First-principles data

| crystal | symmetry | system | theory | remark | magnetic moment [μB/atom] | measured |
|---|---|---|---|---|---|---|
| Al1 Co1 Ir1 Ti1 | F-43m, cubic | at 16 GPa | r²SCAN | - | 0.2 | - |
| Co3Ga2Ge | Cmmm | +1.2% shear strain between [100] and [001] | GGA-PBEsol | - | 0.2 | - |
| Mo1 Se4 V1 | P-6m2, hexagonal | - | BEEF-vdW | - | 0.2 | - |
| inverse Heusler Mn2RuSn | F-43m | - | SCAN | - | 2.0 | - |
| Al1 Co2 Fe1 | Fm-3m, cubic | under uniaxial strain of -2.4% in the [001] direction | GGA-PBEsol | - | 1.2 | unstrained Al1 Co2 Fe1 (Fm-3m): saturation moment per atom 1.317 μB |
| Re1 S3 Se1 V1 | P3m1, trigonal | constrained to the WReS3Se lattice | vdW-DF-cx | - | 0.0 | - |
| 2H-VTe2 | P63/mmc | - | r²SCAN+rVV10 | - | 0.3 | - |
| MnSbO2I | P21/m | on the lattice of CdSbO2I | AM05+U | - | 1.0 | - |
| L12 Mn3Pt | Pm-3m | - | mBEEF | - | 3.2 | - |
| Ga1 In1 Mo2 O8 | Imm2, orthorhombic | - | HISS | - | 0.2 | - |
| Cu1 Ge3 Ni1 O8 | Cm, monoclinic | ε_biax = -2.25% in the (100) plane | r²SCAN | doubtful: two programs disagree under PBEsol | 0.2 | - |
| Ni1 O3 Zr1 | R-3, rhombohedral | ε_biax = +1.5% in the (10-10) plane, all other strains zero | GGA-PBEsol | - | 0.4 | - |
| Eu4 O4 S1 Se1 | C2/m, monoclinic | - | r²SCAN | - | 2.4 | - |
| Fe5 Ir1 | C2/m, monoclinic | - | HSE | - | 2.6 | - |
| Ag1 Bi1 Br8 Cr2 | I422, tetragonal | - | HSE | not the ground state | 0.7 | - |
| HfZrCrN3 | C2 | - | GGA-PBEsol | - | 0.4 | - |
| hexagonal InFeO3 | - | - | r²SCAN | not the ground state | 1.0 | - |
| MoIr2CuAl4 | P4mm | - | r²SCAN+D3(BJ) | - | 0.1 | - |
| Mn1 Pb1 Sc1 | P63/mmc, hexagonal | - | r²SCAN | - | 1.1 | - |
| Cl3 Co1 Tl1 | P63/mmc, hexagonal | ε_biax = -2.4% in the (10-10) plane, all other strains zero | r²SCAN | - | 0.6 | - |
| Ga3 Ge1 Ti4 Y4 | I4mm, tetragonal | - | HSE | doubtful | 0.3 | - |
| Fe3 Ni2 Pt1 | Cmmm, orthorhombic | - | MS1 | - | 1.7 | - |
| Co4 Fe1 Pd1 | P3m1, trigonal | constrained to the FeCo4Ni lattice | r²SCAN | - | 1.7 | - |
| S2 Se2 Sn1 V1 | P-3m1, trigonal | - | rVV10+SOC | - | 0.2 | - |
| Mn3 Ti1 V2 | P4/mmm, tetragonal | - | r²SCAN | doubtful | 0.3 | - |
| Au2 Mn1 | Immm, orthorhombic | constrained to the MnPt2 lattice | OFR2 | - | 1.3 | unstrained Au2 Mn1 (I4/mmm): saturation moment per atom 1.16 μB (in a saturating field, field-induced ferromagnetic state, above 20 kOe) |
| Au2 In1 Ni1 | I4/mmm, tetragonal | constrained to the Au2AgIn lattice | r²SCAN | - | 0.0 | - |
| Ir1 Mn1 Ni1 Ta1 | Pmmm, orthorhombic | constrained to the VMnIrNi lattice | r²SCAN | - | 0.7 | - |
| Co1 Sc1 Zn1 Zr1 | P4mm, tetragonal | shear strain of +4.5% between the [001] and [100] directions | GGA-PBEsol | doubtful: two programs disagree under PBEsol | 0.1 | - |
| Ga1 Ni1 Ru1 Si1 | Pmmm, orthorhombic | constrained to the RuNiGaAl lattice | GGA-PBEsol | - | 0.0 | - |
| Br6 Ca1 Mn1 | C2, monoclinic | - | r²SCAN+rVV10 | - | 0.4 | - |
| Ir1 Ni5 | Cmmm, orthorhombic | ε_biax = -0.75% in the (010) plane | HSE | doubtful: the cell isn't fully relaxed | 0.9 | - |